MS-B86bl predicts that CaLaPt4 (F-43m) has a theoretical band gap of 0.0 eV.

HSE06+D3(BJ) gives Ge2Bi2Te3Se3 (Cm) a theoretical band gap of 0.8 eV.

HISS predicts that MgScPtAu (F-43m) (lattice parameters set to MgScPtCu values) has a theoretical band gap of 0.0 eV.

HSE06 hybrid DFT predicts that ordered Mg0.25Cd0.5Hg0.25Te (Pm) has a theoretical band gap of 1.3 eV.

HSE06 hybrid DFT gives Hf2Al (I4/mmm) a theoretical band gap of 0.0 eV.

HSEsol gives dititanium nitride (Ti2N) (Pmmn) a theoretical band gap of 0.0 eV.

HSE06 hybrid DFT gives defect chalcopyrite cadmium gallium selenide a theoretical band gap of 2.4 eV. In experiments on it, the band gap is 2.43 eV.

DD-r2SCANH gives AsGaO2S (P4mm) a theoretical band gap of 1.9 eV.

HSE06 hybrid DFT predicts that InGaAlSb3 (Imm2) has a theoretical band gap of 0.9 eV.

r2SCAN+rVV10 gives PbSe (R-3m) (remark: doubtful: the gap is so narrow that the bands may be crossed or inverted) a theoretical band gap of 0.1 eV. Experimentally, PbSe (phase not stated) has a band gap of 0.27 eV (300 K, direct, at L point).

HSE06 hybrid DFT gives MgNi2Al (P4/mmm) (under uniaxial strain of +1.5% in the [110] direction) a theoretical band gap of 0.0 eV.

HISS gives Mg5Y3 (I4/mmm) a theoretical band gap of 0.0 eV.

HSE06 hybrid DFT gives Ti2In (Cmcm) a theoretical band gap of 0.0 eV.

GGA-PBEsol predicts that Li3LaP2 (P-3m1) has a theoretical band gap of 0.5 eV.

GGA-PBEsol gives chalcopyrite silver gallium telluride a theoretical band gap of 0.3 eV. When AgGaTe2 (I-42d) is measured, the band gap is 1.32 eV (chalcopyrite, direct).

MN12-SX predicts that RuPSe (P21/c) ((001) biaxial strain, ε = +1.5%) has a theoretical band gap of 1.0 eV.

HSE06 hybrid DFT gives TiMnTe4 (P-3m1) a theoretical band gap of 0.0 eV.

HSEsol+SOC predicts that CuGaSn2O6 (R3) (remark: doubtful) has a theoretical band gap of 0.6 eV.

r2SCAN meta-GGA gives Sr2IrGaN (P4/mmm) a theoretical band gap of 0.0 eV.

HISS predicts that BiBr3 (C2/m) has a theoretical band gap of 3.7 eV.

vdW-DF3-opt2 predicts that ordered Cd0.5Hg0.25Zn0.25Te (R3m) (remark: doubtful: the gap is so narrow that the bands may be crossed or inverted) has a theoretical band gap of 0.1 eV.

HSE06 hybrid DFT predicts that potassium bismuth sulfide (KBiS2) (P-3m1) has a theoretical band gap of 1.9 eV. Measurements on KBiS2 (R-3m) find a band gap of 1.55 eV (powder, diffuse reflectance).

r2SCAN+SOC predicts that WPt3 (Pm-3m) (lattice parameters set to WNi3 values) has a theoretical band gap of 0.0 eV.

evGW0@r2SCAN gives ordered ZnSe0.6S0.2Te0.2 (Cm) ((001) biaxial strain, ε = +1%) a theoretical band gap of 2.5 eV.